Simulation summary

orthorhombic lead chloride was studied in r2SCAN meta-GGA, where its Voigt–Reuss–Hill shear modulus equals 11.11 GPa, its Hill-averaged Young's modulus equals 29.44 GPa, its isotropic Poisson ratio (VRH) equals 0.325, its polycrystalline longitudinal elastic wave velocity v_l equals 2.722 km/s and its transverse elastic wave velocity in the polycrystal equals 1.386 km/s. In the lab, it shows a shear modulus of 10.24 GPa (orthorhombic, single crystal, 298 K, isotropic Hill average from single-crystal elastic constants, Brillouin scattering), a Poisson's ratio of 0.342 (orthorhombic, 298 K, Hill average of single-crystal constants, Brillouin scattering elastic constants), a longitudinal speed of sound of 2.698 km/s (orthorhombic, 298 K, isotropic Hill average from single-crystal constants, Brillouin scattering elastic constants) and a transverse speed of sound of 1.323 km/s (orthorhombic, 298 K, isotropic Hill average from single-crystal constants, Brillouin scattering elastic constants).
Within optB86b-vdW, tetragonal GaHg2Ca3 (space group P4/mmm) is found to have an E_f of -0.6 eV atom⁻¹.
tetragonal Cu2LuLaO2Te2 (space group P4mm) was studied in MACE-MPA-0+D3(BJ) (machine-learned potential), where its E_f equals -1.9 eV atom⁻¹.
monoclinic palladium diselenide (PdSe2) (space group P2_1/c) (+1% biaxial strain in the (001) plane) was studied in DFT-LDA, where its cell volume per atom equals 20 Å3/atom. In experiments on unstrained PdSe2 (Pbca), the volume is 21.20 Å³/atom (diffraction).
orthorhombic WGe5C6 (space group C222) was studied in DFT (PBEsol) (remark: without LO-TO splitting), where its ω_max(Γ) equals 761 cm-1.
trigonal B4N2PAs (space group P3m1) (at 3 GPa) was studied in r2SCAN meta-GGA, where its wavenumber of the lowest-lying optical phonon at the Brillouin zone centre (negative if imaginary) equals 135.0 cm-1.
Zr2PdNiZn2In2 (space group P-4m2) was studied in MACE-MPA-0 (machine-learned potential) (remark: without LO-TO splitting), where its ω_max(Γ) equals 213 cm-1.
Within r2SCAN meta-GGA, orthorhombic ordered Al0.75Ga0.25P0.5As0.5 (space group Amm2) is found to have a wavenumber of the lowest-lying optical phonon at the Brillouin zone centre (negative if imaginary) of 81.40 cm-1, a one-third of the trace of the high-frequency dielectric tensor of 8.366 and an orientationally averaged refractive index in the long-wavelength limit of 2.892.
Within MS0, tetragonal ruthenium aluminide (RuAl) (space group P4/mmm) is found to have an E_f of -0.8 eV atom⁻¹. In experiments on RuAl (Pm-3m), the formation enthalpy is -109 kJ/mol, or -0.5649 eV/atom (calorimetry).
cubic zinc sulfide (-3% biaxial strain in the (111) plane) was studied in HSE06 hybrid DFT, where its theoretical lowest direct bandgap equals 3.411 eV. In the lab, unstrained ZnS (β, F-43m) shows a band gap of 3.54 eV (300 K).
Within AFQMC, tetragonal ordered BaI1.5Br0.5 (space group P-4m2) is found to have an E_coh per atom of 3.764 eV atom⁻¹.
tetragonal Y2NBi (space group P4/nmm) (+2% biaxial strain in the (110) plane) was studied in AM05, where its DOS within ~0.2 eV of E_F equals 0.107 states/eV per atom, its strain-induced change in total energy equals 9.872 meV/atom and its average of the two in-plane principal stresses (tension taken as positive) equals 3.317 GPa.
tetragonal tetrapalladium sulfide (Pd4S) (space group P-42_1c) (+3.6% uniaxial strain along [100]) was studied in AM05, where its DOS within ~0.2 eV of E_F equals 0.560 states/eV per atom.
trigonal TlGeSbCl6 (space group P312) was studied in OFR2 (remark: doubtful), where its conduction-band effective mass equals 0.56 m0.
Within r2SCAN+SOC, orthorhombic VWC2 (space group Pmm2) is found to have a DOS within ~0.2 eV of E_F of 0.708 states/eV per atom and a mean Fermi velocity ⟨v_F⟩ of 2.964 10⁵ m/s.
Within DFT-LDA, trigonal IrRbTe2 (space group P-3m1) is found to have a theoretical energy gap of 0.6 eV.